Calculated properties

At the DFT (PBE) level, a sheet of SrPSe3 shows an ionization potential of 5.93 eV.
According to DFT (PBEsol), a nanosheet of BiSb3Se2Te4 has an ionization potential of 5.07 eV.
According to r²SCAN+D3(BJ), a nanosheet of monoclinic ordered W0.5Mo0.5SSe (#6) (2 ML) has an ionization potential of 5.37 eV.
At the HSE06@PBE level, a nanosheet of monoclinic In3Se2S (#8) (2 ML) shows an ionization potential of 6.16 eV.
At the vdW-DF-cx level, the (0 0 1) monoclinic ordered Ge0.5Si0.5O2 surface (#14) (7.1 Å thick film) shows an ionization potential of 7.13 eV.
At the PBEsol0 level, the (001) surface of CuZn2As2O8 (P-1) (12.6 Å film) shows an ionization potential of 9.34 eV.
According to DFT (PBEsol), the (111) surface of Li2O (Fm-3m) (10.7 Å film) has an ionization potential of 3.98 eV.
At the vdW-DF-cx level, a nanosheet of InCl shows an ionization potential of 5.34 eV.
As measured, the (111) surface of Cu2O (Pn-3m) has an ionisation energy of 5.78 eV ((111) face, 90 K, 6 eV laser photoemission). According to AM05, the (1 1 1) face of cuprite (Cu2O) (4.9 Å thick film) has an ionization potential of 5.23 eV.
According to DFT (PBE), the (110) surface of CsTlClBr (P4mm) (13.7 Å film) has an ionization potential of 5.16 eV.
At the PBE+D3(BJ) level, the (0 0 1) clinopyroxene MgGeO3 surface (#15) (10.3 Å thick film) shows an ionization potential of 6.73 eV.
According to r²SCAN+D3(BJ), a sheet of BiSbTe3 (R3m) (1 layer) (remark: doubtful) has an ionization potential of 5.27 eV.
At the DFT (PBEsol) level, a nanosheet of Al6Te2SSe3 (remark: doubtful) shows an ionization potential of 5.69 eV.
According to r2SCAN meta-GGA, the (11-20) trigonal ordered In0.5Ga0.5As surface (#156) (4.1 Å thick film) has an ionization potential of 5.65 eV.
According to DFT (PBEsol), the (10-11) surface of Li2ZrN2 (P-3m1) (10.0 Å film) has an ionization potential of 3.53 eV.
According to r2SCAN meta-GGA, a nanosheet of ordered Sb2Se1.5Te1.5 (remark: doubtful) has an ionization potential of 5.09 eV.